trigonal Ir2 La7 P6 (space group P-3m1, no. 164) was studied in GGA-PBEsol, where its volume equals 25.9 Å³ per atom.

titanite-type CaGe$_{2}$O$_{5}$ (space group C2/c, no. 15) was studied in r²SCAN, where its volume equals 11.4 Å³ per atom. In the lab, CaGe2O5 (P1) shows a volume of 11.28 Å³/atom (diffraction).

Within HSE, tetragonal Ca1 Cu2 S2 (space group I4$_{1}$/amd, no. 141) is found to have a volume of 20.1 Å³ per atom.

Within r²SCAN+rVV10, monoclinic Br1 F5 Rb1 Ru1 (space group P2$_{1}$/m, no. 11) is found to have a volume of 17.2 Å³ per atom.